Formula	Symmetry	System	experiment	Theory	Result
Ga3Mn	#136	-	-	DFT (r2SCAN)	lowest formation energy of an A_B + B_A antisite defect pair 1.74 eV
RhIr6	R-3	-	-	DFT (r2SCAN)	magnetic moment 0.00 μB/atom
SbTeSe	#12	-	-	r²SCAN+rVV10	crystal density 5.93 g/cm^3; decomposition energy (negative if stable) 50 meV/atom; cohesive energy (E_coh) 2.80 eV per atom
CuLi2PSe4	#82	-	-	DD-r²SCANH with spin-orbit coupling	bandgap difference (lowest direct − fundamental, DD-r2SCANH) 0.01 eV
Sn2Ta2O7	P1	-	-	r²SCAN+rVV10	magnetic moment 0.00 μB/atom
double perovskite MoZnBa2O6	-	-	-	DFT (r2SCAN)	bulk modulus 141 GPa
ReAuN2(10-12) surface	#194	-	-	DFT (r2SCAN)	work function 5.29 eV
TaAg3F8	#97	-	-	DFT (r2SCAN)	magnetic moment 0.00 μB/atom
Ta4Hf3Ba8O24(100) surface	#65	-	-	DFT (r2SCAN)	surface energy σ 1.22 J/m^2
B8SbAs5P2	#6	-	-	hybrid DFT (HSE06)	calculated VBM–CBM gap 1.65 eV
Al2BaAs2	#14	carriers: holes	-	HSE06 with spin-orbit coupling where it matters, at 300 K	HSE06 density-of-states hole mass m_dh 1.63 mₑ
TiHfYKO6	#14	-	-	r²SCAN+rVV10	mean atomic volume 12.9 Å^3/atom
lithium bismuthate	#52	-	-	hybrid DFT (HSE06)	mean atomic volume 12.1 Å^3/atom
TiYGe	#139	-	-	DFT (r2SCAN)	bulk modulus 90 GPa
ordered InAs0.5P0.5	#122	start: r²SCAN	-	G0W0@r²SCAN	smallest direct quasiparticle gap from G0W0 on top of r2SCAN 0.81 eV; smallest vertical gap minus band gap by single-shot GW on r2SCAN orbitals 0.00 eV
TaTiN2(11-20) surface	#187	-	-	DFT (r2SCAN)	work function 4.25 eV
AlNi7Zn7LiO16	#160	-	-	r²SCAN+U	crystal density 6.45 g/cm^3; decomposition energy (negative if stable) 69 meV/atom
Ni2AcAs2	#11	-	-	DFT (r2SCAN)	crystal density 8.86 g/cm^3; decomposition energy (negative if stable) 24 meV/atom; cohesive energy (E_coh) 4.57 eV per atom; density of states at the Fermi level 0.45 per eV per atom
α-yttrium pyrosilicate	#2	-	volume 11.89 Å³/atom (diffraction)	PBE0	mean atomic volume 11.9 Å^3/atom
Cd2O(CO3)	Pnma	-	-	DFT (r2SCAN)	E_f -1.37 eV per atom
Sc4Mg3O9(001) surface	#12	-	-	DFT (PBEsol)	surface energy σ 1.05 J/m^2
lead(II,IV) oxide	#14	-	Pb3O4 (Pbam): volume 18.21 Å³/atom (240 K, diffraction)	DFT (r2SCAN)	mean atomic volume 19.2 Å^3/atom
LaC	#139	-	-	r²SCAN+rVV10	magnetic moment 0.47 μB/atom
germanium telluride	#166	-	GeTe (Fm-3m): volume 26.81 Å³/atom (diffraction)	r²SCAN+rVV10	mean atomic volume 28.5 Å^3/atom
CaMgSnS4	P2/m	-	-	r²SCAN+rVV10	crystal density 3.31 g/cm^3; decomposition energy (negative if stable) 10 meV/atom; cohesive energy (E_coh) 4.22 eV per atom
V4Al2O9	#165	-	-	DFT (r2SCAN)	E_f -2.87 eV per atom
Ta5Ni13Pd2	I4/mmm	-	-	DFT (r2SCAN)	crystal density 12.53 g/cm^3; decomposition energy (negative if stable) 20 meV/atom; cohesive energy (E_coh) 5.76 eV per atom; density of states at the Fermi level 0.37 per eV per atom
SnPd4Sb3	#44	-	-	DFT (r2SCAN)	shear modulus G 35 GPa; modulus of elasticity 95 GPa
RhBeHg22Mg8Se32	#1	-	-	r²SCAN+rVV10	mean atomic volume 27.6 Å^3/atom
Ni6TiZr5BAs5	#11	-	-	DFT (r2SCAN)	magnetic moment 0.00 μB/atom
Sn2Ti4O9	#5	-	-	DFT (r2SCAN)	magnetic moment 0.00 μB/atom
InScAg2S4	#10	-	-	r²SCAN+rVV10	magnetic moment 0.00 μB/atom